Calculated properties

3R-WS₂ (-3.6% (0001) biaxial strain) was studied in vdW-DF-C09, where its volume equals 16.5 Å^3/atom. As measured, unstrained WS2 (R3m) has a volume of 17.74 Å³/atom (diffraction).

orthorhombic MgCdZn₂O₄ (Amm2) (uniaxially strained by -0.75% along [010]) was studied in HSE06@PBE, where its computed minimum direct band gap equals 2.242 eV.

Within HSE06@PBE, tetragonal CdSnZnO₃ (P4mm) is found to have a computed energy band gap of 0.92 eV.

Within PBEsol, MnWSb2 (P-3m1) (at 3 GPa) is found to have a computed energy band gap of 0.00 eV.

Within PBE, C15 YAl₂ is found to have a density of states within about 0.2 eV of the Fermi energy of 0.587 states/eV per atom.

hexagonal CdS was studied in HSE06, where its computed energy band gap equals 1.92 eV. In experiments on it, the band gap is 2.42 eV (wurtzite, at Γ).

Pt6InBi (P4/mmm) was studied in PBE, where its formation energy from the elements equals -0.20 eV per atom.

Within PW91, hexagonal FeS (P6₃mc) (remark: doubtful: it includes the strain energy of another functional's geometry) is found to have a formation energy from the elements of -0.26 eV per atom. Experimentally, FeS (α, P-62c) has a formation enthalpy of -100.4 kJ/mol, or -0.5203 eV/atom (298 K).